body-centered cubic niobium | DFT (PBEsol) | lattice constant a 3.267 Å | density 8.850 g/cm³ | mean distance to the nearest neighbour 2.829 Å | mean distance from Nb to its 8 nearest neighbours 2.829 Å [experiment: a = 3.3 Å (293 K, X-ray diffraction), density 8.6 g/cm³ (fibre)]
GeBi2SeTe3, sheet, two layers, turned 180°, Te over Bi | rev-vdW-DF2 | lattice constant a 4.260 Å | mean distance to the nearest neighbour 2.999 Å | height between the outermost atoms 25.06 Å | spacing of the two layers' centres 14.04 Å
HfSeTe, sheet, two layers, parallel, Te over Se | PBE+D3(BJ) | lattice constant a 3.809 Å | mean distance to the nearest neighbour 2.735 Å | height between the outermost atoms 10.41 Å | spacing of the two layers' centres 7.040 Å
GeGaSbTe4, ultrathin sheet, two layers, parallel, Te over Te | rVV10 | lattice constant a 4.147 Å | mean distance to the nearest neighbour 2.908 Å | height between the outermost atoms 25.94 Å | spacing of the two layers' centres 14.76 Å
tetragonal Sn2CSi (P-4m2) | DFT (r2SCAN) | lattice constant a 3.904 Å | lattice constant c 5.598 Å | density 5.400 g/cm³ | mean distance to the nearest neighbour 2.348 Å | mean distance from Sn to its 4 nearest neighbours 2.408 Å
tetragonal Al3Sn (I4/mmm) | DFT (r2SCAN) | lattice constant a 4.205 Å | lattice constant c 8.474 Å | density 4.426 g/cm³ | mean distance to the nearest neighbour 2.973 Å | mean distance from Sn to its 12 nearest neighbours 2.981 Å
trigonal AlB2N3 (P3m1) | DFT (r2SCAN) | lattice constant a 2.752 Å | lattice constant c 6.763 Å | density 3.392 g/cm³ | mean distance to the nearest neighbour 1.593 Å | mean distance from Al to its 4 nearest neighbours 1.793 Å
ScGaS3, ultrathin sheet, two layers, parallel, S over S | PBE+D3(BJ) | lattice constant a 3.691 Å | mean distance to the nearest neighbour 2.339 Å | height between the outermost atoms 15.61 Å | spacing of the two layers' centres 9.575 Å
Y3Si2F (P-4m2) | DFT (PBEsol) | lattice constant a 3.905 Å | lattice constant c 8.938 Å | density 4.165 g/cm³ | mean distance to the nearest neighbour 2.593 Å | mean distance from Si to its 8 nearest neighbours 2.973 Å
WSTe, ultrathin sheet, two layers, turned 180°, S over W | r2SCAN+D3(BJ) | lattice constant a 3.346 Å | mean distance to the nearest neighbour 2.523 Å | height between the outermost atoms 10.03 Å | spacing of the two layers' centres 6.660 Å
orthorhombic palladium monogermanide | DFT (PBE) | lattice constant a 5.834 Å | lattice constant b 3.586 Å | lattice constant c 6.329 Å | density 8.982 g/cm³ | mean distance to the nearest neighbour 2.517 Å | mean distance from Pd to its 10 nearest neighbours 2.765 Å [experiment: a = 5.8, b = 3.5 Å (powder, X-ray diffraction, on the paper's own axes)]
monoclinic TaSb2 (tantalum diantimonide) (C2/m) | DFT (PBEsol) | lattice constant a 10.24 Å | lattice constant b 3.634 Å | lattice constant c 8.284 Å | density 10.61 g/cm³ | mean distance to the nearest neighbour 2.840 Å | β of the conventional cell 120.4 ° [experiment: a = 10.222, b = 3.645, c = 8.291 Å (polycrystal, 295 K, X-ray diffraction, on the paper's own axes)]
Al2GeI2, ultrathin sheet, two layers, parallel, I over Ge | PBE+D3(BJ) | lattice constant a 3.874 Å | mean distance to the nearest neighbour 2.742 Å | height between the outermost atoms 16.48 Å | spacing of the two layers' centres 9.978 Å
VPO3, sheet, two layers, parallel, O over a deeper O | PBE+D3(BJ) (remark: doubtful: the cells may be in different spin or electronic states, so their differences needn't come from the stated change) | lattice constant a 5.001 Å | mean distance to the nearest neighbour 1.691 Å | height between the outermost atoms 8.450 Å
tetragonal LiMgAs (P4/nmm) | DFT (PBEsol) | lattice constant a 3.926 Å | lattice constant c 6.695 Å | density 3.416 g/cm³ | mean distance to the nearest neighbour 2.611 Å | mean distance from As to its 9 nearest neighbours 2.715 Å
Al2TeSe, ultrathin sheet | PBE+D3(BJ) | lattice constant a 3.902 Å | mean distance to the nearest neighbour 2.551 Å | height between the outermost atoms 5.021 Å